formula; space group; functional; remark; result; observed
tetragonal AgNdOS; P4/nmm; HSE; 4f levels left out; theoretical minimum direct band gap 2.24 eV; -
trigonal CuBiTe2; P3m1; HSE; -; theoretical minimum direct band gap 1.06 eV; -
tetragonal CaGeN2; I-42d; r²SCANh; -; "theoretical minimum direct band gap 4.09 eV; theoretical band-gap energy (incl. SOC) 4.09 eV; density 4.47 g/cm3; E_hull (compound itself excluded from the hull) 9 meV atom⁻¹"; -
anti-K2NiF4-type Ca4As2O; -; r²SCANh; -; "theoretical minimum direct band gap 2.33 eV; theoretical band-gap energy (incl. SOC) 2.01 eV; density 3.42 g/cm3; E_hull (compound itself excluded from the hull) -53 meV atom⁻¹"; -
hexagonal ScRbO2; P6_3/mmc; r²SCANh; -; "theoretical minimum direct band gap 5.33 eV; theoretical band-gap energy (incl. SOC) 4.87 eV; density 4.64 g/cm3; E_hull (compound itself excluded from the hull) -31 meV atom⁻¹"; -
rhombohedral Ga4HgAs4S; R3m; HSE; -; "theoretical minimum direct band gap 1.08 eV; theoretical band-gap energy (incl. SOC) 0.97 eV"; -
tetragonal ZnLuAsO; P4/nmm; HSE; -; theoretical minimum direct band gap 1.73 eV; -
α-AlCaF5; C2/c; HSE; -; theoretical minimum direct band gap 9.71 eV; -
Ca3La3(BO3)5; P63mc; HSE; -; "theoretical minimum direct band gap 6.54 eV; theoretical band-gap energy (incl. SOC) 6.55 eV"; -
monoclinic BaTeO3; P2_1/m; HSE; -; "theoretical minimum direct band gap 3.89 eV; theoretical band-gap energy (incl. SOC) 3.89 eV; density 5.50 g/cm3; E_hull (compound itself excluded from the hull) -28 meV atom⁻¹"; smallest direct gap = 3.8 eV (powder, diffuse reflectance), band gap = 3.7 eV (powder, diffuse reflectance)
orthorhombic TaCuRb2Te4; Fddd; HSE; -; theoretical minimum direct band gap 1.87 eV; -
ilmenite-type TiNiO3; -; HSE; -; theoretical minimum direct band gap 4.23 eV; -
Mg2GaSbN4; Pc; r²SCAN; -; theoretical minimum direct band gap 2.14 eV; -
In2MoO6; P42/mnm; HSE; -; theoretical minimum direct band gap 2.33 eV; -
tetragonal CuAg2AsS4; I-4; HSE; -; theoretical minimum direct band gap 1.35 eV; -
orthorhombic In4Se3; Pnnm; HSE; -; theoretical minimum direct band gap 0.69 eV; band gap = 0.64 eV (orthorhombic, direct)
ScTa3O9; P21/m; r²SCAN; -; theoretical minimum direct band gap 3.96 eV; -
triclinic SnK2S3; P-1; HSE; -; "theoretical minimum direct band gap 3.37 eV; theoretical band-gap energy (incl. SOC) 3.37 eV"; -
In6Se3S2; P21/m; r²SCAN+rVV10; -; theoretical minimum direct band gap 0.60 eV; -
cubic Zr2Gd2O7; Fd-3m; HSE; -; "theoretical minimum direct band gap 4.79 eV; density 6.87 g/cm3; E_hull (compound itself excluded from the hull) 15 meV atom⁻¹"; -
monoclinic Ba3Sb2S7; C2/c; HSE; -; theoretical minimum direct band gap 2.84 eV; -
Sr2CeO4; Pbam; HSE; -; "theoretical minimum direct band gap 4.38 eV; density 5.55 g/cm3; E_hull (compound itself excluded from the hull) -36 meV atom⁻¹"; -
tetragonal HgAg2SiTe4; I-4; r²SCAN+rVV10; -; theoretical minimum direct band gap 0.71 eV; -
tetragonal AlKTe2; I4/mcm; HSE; -; theoretical minimum direct band gap 2.57 eV; -
ternary skutterudite Ge3Ir2Se3; R-3; HSE; -; theoretical minimum direct band gap 1.40 eV; -
orthorhombic GaScSr2O5; Ima2; HSE; -; theoretical minimum direct band gap 4.53 eV; -
RbTl2NbO4; Imm2; HSE; -; "theoretical minimum direct band gap 3.86 eV; theoretical band-gap energy (incl. SOC) 3.75 eV"; -
monoclinic WLu2O6; P2/c; HSE; -; theoretical minimum direct band gap 4.75 eV; -
tetragonal AlCd2AgS4; I-42m; HSE; -; theoretical minimum direct band gap 2.53 eV; -
orthorhombic PdRb2P2; Cmcm; HSE; -; "theoretical minimum direct band gap 2.09 eV; theoretical band-gap energy (incl. SOC) 1.80 eV"; -
rhombohedral BaCdC2O6; R-3; r²SCANh; -; "theoretical minimum direct band gap 5.42 eV; density 4.44 g/cm3; E_hull (compound itself excluded from the hull) 30 meV atom⁻¹"; -
orthorhombic CoHo3O6; Cmc2_1; HSE; 4f levels left out; theoretical minimum direct band gap 3.30 eV; -